Within r2SCAN+rVV10, Sn<sub>3</sub>WO<sub>6</sub> (C2/c) is found to have a density of 6.50 g cm⁻³, an energy relative to the most stable decomposition products of 35 meV per atom and an energy of cohesion of 5.39 eV per atom.
Within DFT-r2SCAN, Ag<sub>18</sub>PdN<sub>6</sub>Se<sub>5</sub>O<sub>18</sub> (P1) is found to have a formation energy per atom of -0.01 eV per atom.
KHS<sub>2</sub>O<sub>7</sub> (P2<sub>1</sub>/c) was studied in DFT-r2SCAN, where its compression modulus equals 17 GPa.
pseudowollastonite-type SrGeO3 (C2/c) was studied in r2SCAN, of the electrons alone, at long wavelengths, where its birefringence equals 0.071 and its refr. index equals 1.697.
Within DFT-r2SCAN, Rb4AuO4 (I4/m) is found to have a density of 5.28 g cm⁻³, an energy relative to the most stable decomposition products of 54 meV per atom and an energy of cohesion of 3.03 eV per atom.
Within DFT-PBEsol, the (101) surface of TaV3C (Pnma) is found to have a specific surface energy of 3.16 J m⁻².
Cu<sub>3</sub>BSe<sub>4</sub> (I-42m) was studied in r2SCANh, where its volume per atom equals 18.5 A^3/atom.
Within r2SCAN+rVV10, RbAuSe (Cmcm) is found to have a volume per atom of 31.3 A^3/atom. Experimentally, it has a volume of 31.76 Å³/atom (diffraction).